DFT results

We ran r2SCAN on Ca1 Cu2 Mg2(110) (Cmc2$_{1}$) (8.1 Å film) and found that its density of states within about 0.2 eV of the Fermi energy is 0.526 states/eV per atom.
When a (110) film of CaMgAuIn (about 12 Å thick (on the ordered crystal's own axes), with Cd for the outermost In) is calculated with HSE06, the computed energy gap is 0.0 eV.
When H$_{\mathrm{i}}^{×}$ in Bi2 Mn1 O6 Zn1 (R3) (30-atom cell, from the pure elements) is calculated with r2SCAN+rVV10 (remark: doubtful: it includes the strain energy of another functional's geometry), the defect formation energy is 0.3 eV.
When Au1 Bi1 Mg2 Pd4(11$\bar{2}$0) (R$\bar{3}$m) (4.5 Å film) is calculated with PET-OMat-S (machine-learned potential), the surface energy σ is 0.8 J/m^2.
When Zn$_{\mathrm{Ga}}$ in Cu2 Ga1 Mn1 Se4 (I$\bar{4}$2m) (1 in 4) is calculated with PBEsol+DMFT, the maximum PM-phase persistent d-shell moment is 4.214 Bohr magnetons and the max. instantaneous d moment is 4.293 Bohr magnetons.
We ran PBEsol on Rh1 Ta1(101) (P4/mmm) (9.1 Å film) (remark: doubtful: the cells may differ in a second way, such as a distortion that only some of them made, so their differences needn't come from the stated change) and found that its density of states within about 0.2 eV of the Fermi energy is 0.887 states/eV per atom.
We ran PBEsol on As4 Au1 Ba2 Cu3 (P$\bar{4}$m2) and found that its density of states within about 0.4 eV of the Fermi energy is 0.362 states/eV per atom.
When Cd2 P3 Pb1 Sb1 Sn1 (P1) is calculated with revTPSS (remark: doubtful: it includes the strain energy of another functional's geometry), the E$_{f}$ is 0.1 eV/atom.
We ran PBEsol on a (11-20) film of NiF3 (about 10 Å thick) and found that its magnetic moment per atom is 0.3 μ_B/atom.
We ran r2SCAN on In$_{\mathrm{i}}^{×}$ in Ag1 Au7 In6 Sn2 (Pmm2) (32-atom cell, from the pure elements) and found that its defect formation energy is 1.3 eV.
We ran PBEsol on V$_{\mathrm{N}}^{×}$ in C6 Cs2 Fe1 N6 Ni1 (Fm$\bar{3}$m) (32-atom cell) and found that its net μ$_{spin}$ per cell is 3 Bohr magnetons and its largest atomic spin magnetic moment is 1.509 Bohr magnetons.
We ran r2SCAN+rVV10 on Cr3 V5(110) (P4/mmm) (6.1 Å film) (remark: doubtful: it includes the strain energy of another functional's geometry) and found that its surface energy σ is 3.3 J/m^2.
When La$_{\mathrm{i}}^{×}$ in Ge2 La2 Mg1 (P4/mbm) (30-atom cell, from the pure elements) is calculated with PBEsol, the defect formation energy is 2.3 eV.
We ran PBEsol on Al1 Cr1 Fe1 W1(110) (F$\bar{4}$3m) (8.3 Å film) and found that its density of states within about 0.2 eV of the Fermi energy is 0.867 states/eV per atom, its near-E$_{F}$ spin polarization is -21.03 % and its largest atomic spin magnetic moment is 2.440 Bohr magnetons.
When C1 Si5 Sn2 (Cm) is calculated with PBEsol, the polycrystalline shear wave velocity is 3.595 km s⁻¹ and the Debye temperature derived from elastic moduli is 437.6 K.
We ran MS0 on KFeFCl2 (P4/mmm) and found that its largest atomic spin magnetic moment is 3.603 Bohr magnetons.
We ran PBEsol on Sr4 Zn1(101) (I4/m) (11.2 Å film) and found that its density of states within about 0.2 eV of the Fermi energy is 1.319 states/eV per atom.
We ran r2SCAN on Nb$_{\mathrm{Sc}}$ in Ca1 Ga2 Pt2 Sc1 (P$\bar{3}$m1) (1 in 6) and found that its density of states within about 0.4 eV of the Fermi energy is 0.546 states/eV per atom.
When Fe$_{\mathrm{Ir}}$ (site 2 of 2) in Ir3 Ru1 (I4/mmm) (1 in 24) is calculated with r2SCAN, the density of states within about 0.4 eV of the Fermi energy is 0.850 states/eV per atom, the near-E$_{F}$ spin polarization is -1.01 % and the largest atomic spin magnetic moment is 3.166 Bohr magnetons.
We ran r2SCAN on Rh8 Sn1(001) (I4/mmm) (5.8 Å film) and found that its mean nearest-neighbor separation is 2.652 Å, its z$_{max}$ − z$_{min}$ of the slab's atomic positions is 4.305 Å and its shortest interatomic distance is 2.619 Å.
We ran HSE06 on C1 Cu1 Nb2 S2(11$\bar{2}$0) (P3m1) (5.0 Å film) (remark: doubtful: it includes the strain energy of another functional's geometry) and found that its surface energy σ is 1.3 J/m^2.
When La3Pt2In3 (P-62m) is calculated with HSE12s, the density of states within about 0.4 eV of the Fermi energy is 0.542 states/eV per atom.
Experiment gives SnO2 (P42/mnm) a band gap of 3.6 eV (300 K, optical). When tetragonal rutile stannic oxide is calculated with DD-r2SCANH, the computed maximum gap around the Fermi energy is 3.984 eV and the computed E$_{LUMO}$ − E$_{HOMO}$ is 3.984 eV.
When Cd$_{\mathrm{Mn}}$ in B2 MnPd (Pm$\bar{3}$m) (1 in 16) is calculated with r2SCAN, the density of states within about 0.4 eV of the Fermi energy is 0.464 states/eV per atom, the near-E$_{F}$ spin polarization is -3.37 %, the net μ$_{spin}$ per cell is 4.751 Bohr magnetons and the largest atomic spin magnetic moment is 4.132 Bohr magnetons.
We ran r2SCAN on Co1 Fe2 Ni3 Pt2 (P4mm) and found that its cell length a is 3.718 Å and its unit-cell edge length c is 7.129 Å.
When C$_{\mathrm{N}}$ in Ga2 N1 Ti3 (P4$_{1}$32) (1 in 4) is calculated with r2SCAN+SOC, the density of states within about 0.4 eV of the Fermi energy is 0.729 states/eV per atom.
We ran HSE06 on the (110) surface of Cr3C2 (Cmcm) (10.7 Å film) and found that its density of states within about 0.2 eV of the Fermi energy is 0.430 states/eV per atom.
We ran vdW-DF-C09 on Pd substituting for Ni in Zr2NiGe2 (C2/m) (1 in 6) and found that its density of states within about 0.4 eV of the Fermi energy is 0.530 states/eV per atom.
We ran HSE06 on Ge substituting for Cr in Cr3Si (Pm-3n) (1 in 24) and found that its density of states within about 0.4 eV of the Fermi energy is 0.472 states/eV per atom.
We ran OFR2 on Ga$_{\mathrm{Al}}$ in Al1 Mg1 Zr6 (P4/mmm) (1 in 4) and found that its density of states within about 0.4 eV of the Fermi energy is 0.954 states/eV per atom.
When Al$_{\mathrm{Ga}}^{×}$ (site 4 of 5) in Al1 Ga5 Sb6 (Pm) (24-atom cell) is calculated with RS-DDH, the computed maximum gap around the Fermi energy is 0.723 eV and the computed E$_{LUMO}$ − E$_{HOMO}$ is 0.723 eV.
When Ni substituting for Ru (site 1 of 3) in Ta2Ru3Si2 (R3m) (1 in 12) is calculated with r2SCAN+rVV10 (remark: doubtful: the moment doesn't fit the electron count, so bands are partly filled on this k-mesh), the computed maximum gap around the Fermi energy is 0.274 eV and the computed E$_{LUMO}$ − E$_{HOMO}$ is 0.000 eV.